Ba2TiTaO6 (P4/mmm) / DFT-PBEsol / cell parameter a 5.713 angstrom / c-axis length 4.043 angstrom / density ρ 7.542 g cm⁻³ / average nearest-neighbor distance ⟨d_NN⟩ 2.182 angstrom / minimum distance from O to its nearest neighbors 2.009 angstrom / maximum first-shell O–neighbour separation r_max 2.031 angstrom
Na3Cl2Br (I4/mmm), +1% biaxial strain in the (110) plane / DFT-PBEsol / cell parameter a 4.055 angstrom / c-axis length 17.27 angstrom / density ρ 2.571 g cm⁻³ / average nearest-neighbor distance ⟨d_NN⟩ 2.806 angstrom / minimum distance from Br to its nearest neighbors 2.847 angstrom / maximum first-shell Br–neighbour separation r_max 2.954 angstrom
Al2CS (R3m), +0.5% uniaxial strain along [1-100] / DFT-PBE / cell parameter a 3.472 angstrom / c-axis length 18.21 angstrom / density ρ 2.577 g cm⁻³ / average nearest-neighbor distance ⟨d_NN⟩ 2.048 angstrom / minimum distance from S to its nearest neighbors 2.325 angstrom / maximum first-shell S–neighbour separation r_max 2.611 angstrom
SnGeO2 (Cmc21) / rev-vdW-DF2 / cell parameter a 4.701 angstrom / unit-cell parameter b 4.902 angstrom / c-axis length 11.45 angstrom / density ρ 5.621 g cm⁻³ / average nearest-neighbor distance ⟨d_NN⟩ 1.985 angstrom
ZrCuHg2 (F-43m) / DFT (r2SCAN) / cell parameter a 6.693 angstrom / density ρ 12.32 g cm⁻³ / average nearest-neighbor distance ⟨d_NN⟩ 2.898 angstrom / minimum distance from Zr to its nearest neighbors 2.898 angstrom / maximum first-shell Zr–neighbour separation r_max 2.898 angstrom [measured: a = 6.96 Å (diffraction)]
NiPdPt2Co4O8 (C2/m) / DFT-PBE / cell parameter a 9.848 angstrom / unit-cell parameter b 5.681 angstrom / c-axis length 6.757 angstrom / density ρ 9.234 g cm⁻³ / average nearest-neighbor distance ⟨d_NN⟩ 1.920 angstrom / lattice parameter β (conventional cell) 119.0 °
Al5N2PAs2 (R3m) / DFT-PBE / cell parameter a 3.640 angstrom / c-axis length 45.44 angstrom / density ρ 3.285 g cm⁻³ / average nearest-neighbor distance ⟨d_NN⟩ 2.140 angstrom / minimum distance from As to its nearest neighbors 2.355 angstrom / maximum first-shell As–neighbour separation r_max 2.452 angstrom
Pd3Au3Sn2 (Pmm2), -0.8% biaxial strain in the (001) plane / DFT (r2SCAN) / cell parameter a 4.657 angstrom / unit-cell parameter b 5.910 angstrom / c-axis length 5.042 angstrom / density ρ 13.73 g cm⁻³ / average nearest-neighbor distance ⟨d_NN⟩ 2.835 angstrom / minimum distance from Pd to its nearest neighbors 2.809 angstrom